{"compound": "TlSbP2S6", "space_group": "P21", "method": "r²SCAN", "mean atomic volume [Å³ per atom]": 25.4}
{"compound": "triclinic C₇H₉NO₂Se", "space_group": "No. 1", "system": "+2.4% uniaxial strain along [001]", "method": "HSE06+D3", "a [Å]": 5.160, "lattice parameter b [Å]": 8.346, "c lattice constant [Å]": 10.12, "mass per unit volume [g cm⁻³]": 1.794, "mean distance to the closest neighbouring atom [Å]": 1.186, "shortest N–X distance (X in the first shell) [Å]": 1.022}
{"compound": "rhombohedral Mg₅Hg₂Se₇", "space_group": "No. 160", "method": "HSE06", "mean atomic volume [Å³ per atom]": 27.2}
{"compound": "tetragonal Sr₂AlNbO₆ (strontium aluminum niobate)", "space_group": "No. 123", "system": "+1% uniaxial strain along [001]", "method": "r²SCAN", "calculated E_g^dir [eV]": 1.477}
{"compound": "monoclinic RbRh₃O₆", "space_group": "No. 12", "system": "on the lattice of RbCo3O6", "method": "LDA", "maximum local spin moment [μ_B]": 0.337}
{"compound": "FePtF6", "space_group": "P-31c", "method": "MACE-MPA-0 (machine-learned potential)", "G_VRH [GPa]": 19.07, "modulus of elasticity (Hill average) [GPa]": 50.38, "c11 [GPa]": 59.33, "c12 [GPa]": 29.93, "c13 [GPa]": 44.67, "c33 [GPa]": 85.80}
{"compound": "Ca2Co3P", "space_group": "R-3m", "method": "PBEsol+SOC", "mean density of states in a window of roughly ±0.2 eV centred on E_F [states/eV per atom]": 0.989, "maximum local spin moment [μ_B]": 0.457, "maximum on-site orbital magnetic moment (absolute value) [μ_B]": 0.045}
{"compound": "orthorhombic La₈In₆AlTl", "space_group": "No. 42", "method": "TM", "mean density of states in a window of roughly ±0.4 eV centred on E_F [states/eV per atom]": 1.234}
{"compound": "monoclinic Pb₂YNbO₆", "space_group": "No. 12", "method": "r²SCAN", "CBM effective mass [m0]": 0.34}
{"compound": "Pb2NbIrO6", "space_group": "Fm-3m", "method": "HSE06", "CBM effective mass [m0]": 0.28}
{"compound": "tetragonal CeCu₂Si₂", "space_group": "No. 139", "system": "at 12 GPa", "method": "PBEsol+D3(BJ)", "mean atomic volume [Å³ per atom]": 14.2, "experiment": "CeCu2Si2 (I4/mmm) at ambient pressure: volume 16.59 Å³/atom (198 K, diffraction)"}
{"compound": "tetragonal ordered HgS₀.₅Se₀.₂₅Te₀.₂₅", "space_group": "No. 115", "method": "PBEsol", "mean atomic volume [Å³ per atom]": 28.6}